First-principles data

PET-MAD-S 1.6 (machine-learned potential) run on tetragonal ScBN2 [P4/mmm, no. 123] finished: stiffness matrix element C44 = 118.7 GPa, Poisson's ratio (Hill) = 0.235, vL (polycrystal) = 10.29 km s⁻¹, S-wave velocity of the polycrystalline material = 6.058 km s⁻¹, Debye temperature ΘD from the average sound velocity = 948.1 K
SevenNet-0 (machine-learned potential) run on hexagonal niobium iron silicide (NbFe6Si6) [P6/mmm, no. 191] finished: stiffness matrix element C44 = 35.99 GPa, Poisson's ratio (Hill) = 0.371, vL (polycrystal) = 6.514 km s⁻¹, S-wave velocity of the polycrystalline material = 2.946 km s⁻¹, Debye temperature ΘD from the average sound velocity = 434.0 K
MACE-MPA-0 (machine-learned potential) run on rhombohedral Co-Pd-Ni compound CoPdNi2 [R3m, no. 160] finished: stiffness matrix element C44 = 84.57 GPa, Poisson's ratio (Hill) = 0.301, vL (polycrystal) = 5.787 km s⁻¹, S-wave velocity of the polycrystalline material = 3.090 km s⁻¹, Debye temperature ΘD from the average sound velocity = 445.7 K
PET-OMat-S (machine-learned potential) run on trigonal platinum gold nickel silicide (PtAuNi2Si2) [P3m1, no. 156] finished: stiffness matrix element C44 = 39.79 GPa, Poisson's ratio (Hill) = 0.360, vL (polycrystal) = 4.214 km s⁻¹, S-wave velocity of the polycrystalline material = 1.970 km s⁻¹, Debye temperature ΘD from the average sound velocity = 272.4 K
PET-OMat-S (machine-learned potential) run on RhNiAl2 [P4/mmm] finished: stiffness matrix element C44 = 111.0 GPa, Poisson's ratio (Hill) = 0.313, vL (polycrystal) = 6.223 km s⁻¹, S-wave velocity of the polycrystalline material = 3.245 km s⁻¹, Debye temperature ΘD from the average sound velocity = 461.9 K
PET-MAD-S 1.6 (machine-learned potential) run on trigonal ordered Ga0.5In0.5Sb [P3m1, no. 156] finished: stiffness matrix element C44 = 20.16 GPa
PET-OMAD-S (machine-learned potential) run on tetragonal barium calcium molybdenum oxide (Ba2CaMoO6) [I4/m, no. 87] finished: stiffness matrix element C44 = 34.34 GPa, Poisson's ratio (Hill) = 0.308
MACE-MPA-0 (machine-learned potential) run on hexagonal Ta3Ru3Ge2Si [P-6, no. 174] finished: stiffness matrix element C44 = 94.82 GPa
PET-OMAD-S (machine-learned potential) run on tetragonal ordered Ta0.5Nb0.5Ru [P4/mmm, no. 123] finished: stiffness matrix element C44 = 66.51 GPa
rigid-ion Morse (force field) run on tetragonal rutile tin dioxide, initial structure: rutile finished: stiffness matrix element C44 = 125.5 GPa; vs measured: C44 = 103 GPa (single crystal, ultrasonic pulse superposition)
DFT-r2SCAN run on L12 Pt3In [Pm-3m] finished: stiffness matrix element C44 = 89.38 GPa, Poisson's ratio (Hill) = 0.354, vL (polycrystal) = 4.196 km s⁻¹, S-wave velocity of the polycrystalline material = 1.992 km s⁻¹, Debye temperature ΘD from the average sound velocity = 263.6 K; vs measured: Debye temperature = 272 K (Cu3Au type, calorimetric, extrapolated to 0 K)
Stillinger-Weber (force field) run on HgZnSeTe [R3m] finished: stiffness matrix element C44 = 20.05 GPa, Poisson's ratio (Hill) = 0.345, vL (polycrystal) = 3.381 km s⁻¹, S-wave velocity of the polycrystalline material = 1.643 km s⁻¹, Debye temperature ΘD from the average sound velocity = 181.7 K
DFT (LDA) run on Zn2N [R-3m] finished: stiffness matrix element C44 = 1.10 GPa
MACE-MPA-0 (machine-learned potential) run on TiMoCN [R3m] finished: stiffness matrix element C44 = 97.69 GPa, Poisson's ratio (Hill) = 0.322, vL (polycrystal) = 7.402 km s⁻¹, S-wave velocity of the polycrystalline material = 3.791 km s⁻¹, Debye temperature ΘD from the average sound velocity = 588.3 K
PET-OMat-S (machine-learned potential) run on tetragonal cesium lithium gallium chloride (Cs2LiGaCl6) [P4/mmm, no. 123] finished: stiffness matrix element C44 = 9.67 GPa
SevenNet-l3i5 (machine-learned potential) run on trigonal strontium niobium zirconium oxide (Sr3Nb2ZrO9) [P-3m1, no. 164] finished: stiffness matrix element C44 = 87.01 GPa